SnSiC2 (P-4m2), +1.6% uniaxial strain along [100], other dimensions held by PBE → mean nearest-neighbor separation 2.005 Å, min. Si–1NN distance 1.946 Å, longest Si bond length in the first coordination shell 1.963 Å
tetragonal CuAlO₂ (I4mm, #107), at p = 8 GPa by r²SCAN+D3(BJ) → average volume per atom 11 Å^3/atom; vs measured: CuAlO2 (R-3m) at ambient pressure: volume = 10.04 Å³/atom (diffraction)
L21 NiRh₂Sn by PBE → average volume per atom 15 Å^3/atom; vs measured: volume = 14.44 Å³/atom (diffraction)
GaSb (Pa-3) by r²SCAN (remark: doubtful: it includes the strain energy of another functional's geometry) → heat of formation -0.1 eV per atom; vs measured: GaSb (ZnS type, F-43m): formation enthalpy = -41.7 kJ/mol (298 K)
1T-TiSSe by r²SCAN → DOS within ~0.2 eV of E_F 0.169 states/eV per atom, Fermi-surface average of v_F 2.829 10⁵ m/s
cubic GaSn₃ (Fm-3m, #225) by revPBE (remark: doubtful) → Fermi-surface average of v_F 9.405 10⁵ m/s
trigonal SiC (P3m1, #156), strained +3.38% in shear between [0001] and [1-100] by HSE06@PBE → theoretical E_g (direct) 3.820 eV; vs measured: unstrained SiC (3C, F-43m): smallest direct gap = 6.0 eV (298 K)
hexagonal In₄O₄SeS (P-6m2, #187), (0001)-plane biaxial strain: +1% by PBEsol → total energy per atom referenced to zero strain 1.576 meV per atom, average in-plane normal stress (+ tensile, − compressive) 1.861 GPa
cubic perovskite SrZrO₃ by PBE → electron band mass 0.51 m₀
hexagonal HfAl (P-6m2, #187), using the TiAl cell parameters by LDA → DOS within ~0.2 eV of E_F 0.949 states/eV per atom, Fermi-surface average of v_F 4.154 10⁵ m/s
monoclinic Cu₂ScAlO₄ (C2/m, #12), using the Cu₂InAlO₄ cell parameters by PBE → total (electronic + ionic) dielectric constant 13
tetragonal AuPS₄ (I-4, #82) by r²SCAN → lowest zone-center optical phonon frequency (negative if imaginary) 94.77 cm⁻¹
perovskite YCrO₃, FM by HSE06 → largest local spin magnetic moment μ_spin 2.873 μB; vs measured: YCrO3 (Pnma): ordered moment = 2.45 μB (for Cr, at 12 K, by neutron diffraction, on a powder)
GeO (P4/nmm), at 1 GPa by HSEsol → theoretical E_g (direct) 2.609 eV
rhombohedral ScIn₂AlO₆ (R3, #146), (0001)-plane biaxial strain: -2.4% by PBEsol → lattice constant a 5.149 Å, cell parameter along the c axis 14.37 Å, density 6.001 g/cm³, mean nearest-neighbor separation 1.968 Å, min. In–1NN distance 2.081 Å, longest In bond length in the first coordination shell 2.258 Å
rhombohedral PbHgSeTe (R3m, #160) by MACE-MPA-0 (machine-learned potential) → average volume per atom 31 Å^3/atom